r2SCAN predicts that Ag2InGe in P63/mmc has a calculated band gap of 0.0 eV.
r2SCAN gives CrZnP2 in P63/mmc a calculated band gap of 0.0 eV.
HSE06 predicts that La2MnCd2P4 (lanthanum manganese cadmium phosphide) in P63/mmc, No. 194 has a calculated band gap of 0.7 eV.
r2SCAN+rVV10 gives TiVCl4 in P2/c a calculated band gap of 0.7 eV.
r2SCAN predicts that Ti4MoC2N3 in P63/mmc, No. 194 has a calculated band gap of 0.0 eV.
HSE06 predicts that LaTaON2 in I212121, No. 24 has a calculated band gap of 1.8 eV. When LaTaON2 (C2/m) is measured, the band gap is 1.99 eV (powder, diffuse reflectance).
r2SCAN+rVV10 gives AuWSe3 in P-3m1 a calculated band gap of 0.0 eV.
HSE06 gives Sc2CrMoN4 (scandium chromium molybdenum nitride) in C2, No. 5 a calculated band gap of 1.2 eV.
HSE06 predicts that AgScS2 (silver scandium sulfide) in C2, No. 5 has a calculated band gap of 1.9 eV.
HSE06 predicts that ZnMoN2 (zinc molybdenum nitride) in P63mc, No. 186 has a calculated band gap of 0.8 eV.
HSE06 gives Y2WN4 (yttrium tungsten nitride) in Fd-3m, No. 227 a calculated band gap of 1.9 eV.
HSE06+D3 predicts that IrV2O7 (iridium vanadium oxide) in Pa-3, No. 205 has a calculated band gap of 0.9 eV.
GW (G0W0@HSE06) predicts that ordered Mg0.75Cd0.25Te in P-43m, No. 215 has a calculated band gap of 3.5 eV. Experimentally, Mg0.75Cd0.25Te (alloy, F-43m) has a band gap of 2.8 eV (film).
r2SCAN predicts that AgAlS2 (silver aluminum sulfide) in P-4m2, No. 115 has a calculated band gap of 2.1 eV. As measured, AgAlS2 (I-42d) has a band gap of 3.13 eV (single crystal, room-temperature gap).
HSE06 gives LiAlTiO4 (lithium aluminum titanium oxide) in Imma, No. 74 a calculated band gap of 4.3 eV.
HSE06 gives CrSiTe3 in R-3, No. 148 a calculated band gap of 0.9 eV. In the lab, it shows a band gap of 0.4 eV (layered rhombohedral R-3, single crystal, 300 K, UV-visible absorption).
r2SCAN+rVV10 predicts that PtSiSb2 in Cmc21 has a calculated band gap of 0.0 eV.
HSEsol predicts that CsInCl3 (cesium indium chloride) in Fm-3m, No. 225 has a calculated band gap of 2.2 eV. When CsInCl3 (charge-ordered distorted double perovskite, I4/m) is measured, the optical gap is 3.0 eV (300 K, optical absorbance).
r2SCAN predicts that Al2SiO5 in C2/c has a calculated band gap of 6.5 eV. Measurements on Al2SiO5 (Pnma) find a band gap of 9.1 eV (single crystal, XPS valence edge plus core-level electron energy loss onset).
r2SCAN gives BiAtO2 in R-3m a calculated band gap of 0.0 eV.
r2SCAN+U predicts that MgW2O6 (magnesium tungsten oxide) in C2/m, No. 12 has a calculated band gap of 1.3 eV.
r2SCAN predicts that WNF in Pbam, No. 55 has a calculated band gap of 0.0 eV.
HSE06 predicts that Fe2GeO5 in P-1, No. 2 has a calculated band gap of 2.9 eV.
HSE06 gives ZrTcO4 in P2/c a calculated band gap of 3.2 eV.
HSE06 gives RbScS2 (rubidium scandium sulfide) in R-3m, No. 166 a calculated band gap of 2.8 eV.
r2SCAN gives the V-W-Cr compound VWCr2 in Cmme, No. 67 a calculated band gap of 0.0 eV.
r2SCAN gives Ge3MoO9 in P1, No. 1 a calculated band gap of 2.8 eV.
r2SCAN gives MnAl2B6 (manganese aluminum boride) in R-3m, No. 166 a calculated band gap of 0.0 eV.
r2SCAN gives Cs4(CN)Br3 in Aem2, No. 39 a calculated band gap of 5.0 eV.
r2SCAN+rVV10 predicts that Ag2MgO2 (silver magnesium oxide) in P-1, No. 2 has a calculated band gap of 0.0 eV.
r2SCAN+rVV10 gives RbBC7 in Ama2, No. 40 a calculated band gap of 0.5 eV.
r2SCAN+U gives CuVO2 (copper vanadium oxide) in C2/m, No. 12 a calculated band gap of 0.7 eV.